Computed values

Sc2WRu3 [Cmmm] by DFT-r2SCAN -> compression modulus 194 GPa
tetragonal PdGa5 [I4/mcm] by DFT-PBEsol -> cell volume per atom 16.9 Å³/atom [lab value: volume = 17.33 Å³/atom (diffraction)]
Y3Ni2Zn9 [Immm], (001) surface, no spin by DFT-r2SCAN -> workfunction 3.23 eV
tetragonal Zr8N5 [P-4m2] by DFT-r2SCAN -> magnetization M 0.00 Bohr magnetons per atom
inverse trirutile Cr2WO6 [P42/mnm], double counting: following, kelvin: 600 by r²SCAN+DMFT at 600 K -> share of the density of states projected onto magnetic ions at the poorer gap edge in dynamical mean-field theory (0 if there is no gap or a wide band sets it) 27 %
B2 AuCd by DFT-PBEsol -> mean E_vac for a set of vacancies 0.40 eV
tetragonal ZrTa2N [P4/nmm], (001) facet by RPBE -> H adsorption energy (RPBE) 0.29 eV, N adsorption energy (RPBE) 0.94 eV, ΔE_H* − ΔE_N* (RPBE) -0.656 eV
triclinic Sr7BiW16O48 [P1] by r²SCAN+U (remark: the magnetic order is undecided) -> largest local moment 0.86 Bohr magnetons, saturation magnetization 0.19 T, energy change from FM to the most stable non-FM ordering 0.0 meV per magnetic atom
hexagonal LaMg2 [P63/mmc] by DFT-r2SCAN -> enthalpy of formation -0.14 eV atom⁻¹
cubic Nd3Au3Bi4 [I-43d], (110) facet by r²SCAN+rVV10 (remark: about 0.3 eV less on a face of like energy; 4f levels left out) -> E_vac − E_CBM (semilocal DFT) 4.00 eV, IE (semilocal DFT) 4.59 eV
monoclinic CdGa2Se2S2 [C2] by r²SCAN+rVV10 -> crystal density 4.70 g/cm^3, decomposition energy (negative if stable) 3 meV per atom, cohesive energy per atom 3.49 eV atom⁻¹
rhombohedral V4C3H [R-3m] by DFT-r2SCAN -> magnetization M 0.00 Bohr magnetons per atom
Zr9Re4B [P63/mmc] by DFT-r2SCAN -> cell volume per atom 19.3 Å³/atom
Bi2Ge2O7 [C2/m] by an optimally tuned hybrid (PBE-based, with a spin-orbit correction) -> theoretical difference between the minimum direct gap and the fundamental gap with the optimally tuned hybrid functional 0.00 eV
triclinic Bi12In3WO28 [P1], (103) facet by DFT-r2SCAN -> γ_surf 0.59 J/m^2
orthorhombic Ni3IrSi2 [Pmc21] by DFT-r2SCAN -> compression modulus 239 GPa
tetragonal Mg4Ni [I4/m] by DFT-r2SCAN -> compression modulus 51 GPa
thoreaulite (SnTa2O6), antisite O on the Ta sublattice by r²SCAN, against HSE06's band edges -> acceptor ionization energy ΔE_A from the valence band edge 0.57 eV, distance of the deepest charge transition level from the closer band edge 0.76 eV
orthorhombic Zn2TaN3 [Cmc21] by derived from a search for surface states (r²SCAN) -> fraction of the bulk semilocal band gap retained at the surface 94 %
trigonal FeGaTeO6 [P-31c] by r²SCANh -> magnetization M 0.00 Bohr magnetons per atom
Ba3Cu4Sb4 [Immm] by DFT-r2SCAN -> magnetization M 0.00 Bohr magnetons per atom
cubic HfSe [Fm-3m] by DFT-r2SCAN -> magnetization M 0.00 Bohr magnetons per atom
LaAl2Ge2 [P-3m1], (10-11) surface by DFT-r2SCAN -> γ_surf 0.73 J/m^2
Ag2BeSiO4 [Pca21] by a calculation of effective masses (r²SCAN on HSE06's structure, without spin-orbit coupling) -> energy separation to the next band at the valence band maximum 0.16 eV
beta-CrAsO4 by r²SCAN+rVV10 -> enthalpy of formation -1.82 eV atom⁻¹ [lab value: CrAsO4 (phase not stated): formation enthalpy = -1062.1 kJ/mol (298.15 K)]
monoclinic ScHf3Si4 [Pm], (101) facet by RPBE -> H adsorption energy (RPBE) -1.13 eV
monoclinic CdZn2Se3 [Cc] by HISS -> theoretical HISS band gap 2.49 eV, theoretical difference between the lowest direct and fundamental band gaps (E_dir − E_g) in HISS 0.00 eV
monoclinic Cu2HgGeTe3S [Cm] by r²SCAN+rVV10 -> enthalpy of formation -0.17 eV atom⁻¹
Ru2IrB2 [P4/mbm], (100) surface by DFT-r2SCAN -> workfunction 5.02 eV
rhombohedral Mg2GaSbO6 [R3] by DFT-r2SCAN -> magnetization M 0.00 Bohr magnetons per atom
monoclinic MgBe2Te3 [Cc] by r²SCAN+rVV10 -> crystal elongation from the Wulff construction 1.05, fraction of the Wulff shape covered by the predominant {hkl} family 34 %, sphericity of the Wulff shape 0.90
cubic Hg2Ir2O7 [Fd-3m] by DFT-r2SCAN -> enthalpy of formation -0.71 eV atom⁻¹